First-principles data

B3N2P (P3m1, No. 156)
functional: LDA
remark: doubtful: it includes the strain energy of another functional's geometry
formation enthalpy: -0.8 eV per atom

CdZnSSe (P3m1, No. 156), -3.6% uniaxial strain along [0001], other dimensions held
functional: LDA
remark: doubtful
strain energy Es: 12.34 meV/atom

InGaS3 (P63/mmc)
functional: r2SCAN
effective mass of electrons: 0.07 m_0

Pt2GeSi (Pm)
functional: PET-OMat-S (machine-learned potential)
G_VRH: 45.49 GPa
E_VRH: 123.7 GPa

Sn3ZnO4 (C2/m)
functional: rev-vdW-DF2
cell volume per atom: 18 Å³ per atom

L10 NiFe (P4/mmm, No. 123)
functional: PBEsol
formation enthalpy: -0.1 eV per atom

CoNiSi4 (P4/mmm, No. 123), +1.5% uniaxial strain along [100], other dimensions held
functional: SevenNet-0 (machine-learned potential)
strain energy Es: 1.703 meV/atom
uniaxial stress σ (positive in tension): 2.764 GPa

MnNiCl2Br2 (C2/m, No. 12)
functional: PBE
largest atomic spin magnetic moment: 4.317 μ_B

Mn2FeTaO6 (R3, No. 146)
functional: PBE+U
formation enthalpy: -2.4 eV per atom

CdMg4O5 (I-4m2, No. 119), -0.8% biaxial strain in the (001) plane
functional: SCAN
remark: doubtful
mh* (harmonic average over directions): 1.602 m_0

WS2, sheet, -1.5% biaxial strain in its plane
functional: PET-OMAD-S (machine-learned potential)
strain energy Es: 7.294 meV/atom
mean normal membrane stress (tension positive): -2.787 N/m

HfTi3 (P-6m2), on the lattice of HfZr3
functional: PBE
near-Fermi-level density of states (DOS, window half-width ≈ 0.2 eV): 1.297 states/eV per atom
Fermi-surface average of vF: 2.251 10⁵ m/s

BaCaNb2O6 (P4/mmm, No. 123), on the lattice of SrCaNb2O6
functional: r2SCAN
near-Fermi-level density of states (DOS, window half-width ≈ 0.2 eV): 0.229 states/eV per atom

Cd2PdIn (F-43m, No. 216)
functional: r2SCAN
formation enthalpy: -0.2 eV per atom

Pb2ZrSnO6 (Pmm2, No. 25)
functional: MACE-MPA-0 (machine-learned potential)
lowest q = 0 optical phonon frequency ν_opt (minus sign if imaginary): -65.31 cm^-1

PtPdNi2Si4 (Pm, No. 6), -1.2% biaxial strain in the (100) plane
functional: PBEsol
cell volume per atom: 13 Å³ per atom

InSe (P63/mmc, No. 194)
functional: PBE+D3(BJ)
near-Fermi-level density of states (DOS, window half-width ≈ 0.2 eV): 0.323 states/eV per atom
Fermi-surface average of vF: 7.825 10⁵ m/s
G_VRH: 25.49 GPa
E_VRH: 66.12 GPa
energy per atom referenced to the R3m structure: 54.02 meV/atom
Poisson's ratio (Hill): 0.297

CdZnS2 (P-4m2, No. 115), on the lattice of CdZnSe2
functional: PBEsol
remark: without LO-TO splitting
ω_max(Γ): 252 cm^-1

Sr2SbNbO6 (I4/m, No. 87)
functional: revTPSS
mh* (harmonic average over directions): 0.280 m_0

Na5InGe2 (P21/m, No. 11), -0.8% uniaxial strain along [100]
functional: MACE-MPA-0 (machine-learned potential)
strain energy Es: 0.130 meV/atom
uniaxial stress σ (positive in tension): -0.186 GPa

Cs2Mn3GeP4 (C222)
functional: PBE
net magnetic moment μ: 0.5 μ_B/atom

GaAl2Sb3 (I-4m2, No. 119), -1% uniaxial strain along [001]
functional: r2SCAN
mh* (harmonic average over directions): 0.156 m_0

ScAg4 (I4/m, No. 87)
functional: PET-OMat-S (machine-learned potential)
cell volume per atom: 18 Å³ per atom
expt.: volume = 17.58 Å³/atom (diffraction)

GaAlO3 (R3m, No. 160)
functional: PBE
formation enthalpy: -2.4 eV per atom

BaGa2H2 (P-3m1), -3% uniaxial strain along [0001]
functional: PBEsol
remark: without LO-TO splitting
ω_max(Γ): 1383 cm^-1

Ni3Cu3Sn2 (Amm2), +1.5% biaxial strain in the (001) plane
functional: optB88-vdW
near-Fermi-level density of states (DOS, window half-width ≈ 0.2 eV): 0.522 states/eV per atom

ZrMoN2 (R-3m, No. 166), +0.75% biaxial strain in the (10-10) plane
functional: PBE
cell volume per atom: 11 Å³ per atom

GaTe, two-dimensional crystal, on the lattice of GaSe
functional: PBE0@PBE
ionization potential: 5.2 eV

Al2O3 (R-3, No. 148)
functional: rigid-ion Morse (force field)
cell volume per atom: 9 Å³ per atom
expt.: Al2O3 (R-3c): volume = 8.48 Å³/atom (diffraction)

TiSn2SSe5 (P3m1, No. 156), -1.5% uniaxial strain along [11-20]
functional: r2SCAN+D3(BJ)
remark: doubtful: the cells may differ in a second way, such as a distortion that only some of them made, so their differences needn't come from the stated change
average nearest-neighbor distance: 2.618 Å
minimum distance from Se to its nearest neighbors: 2.572 Å

cubic perovskite BaZrO3, -2.4% uniaxial strain along [111]
functional: PBEsol
remark: without LO-TO splitting
ω_max(Γ): 519 cm^-1
expt.: unstrained BaZrO3 (cubic perovskite, Pm-3m): highest zone-centre phonon = 520 cm⁻¹ (ceramic, IR spectroscopy)

MgZnO2 (P3m1, No. 156), +3% biaxial strain in the (0001) plane, other dimensions held
functional: HSE06
remark: doubtful: it includes the strain energy of another functional's geometry
strain energy Es: 38.24 meV/atom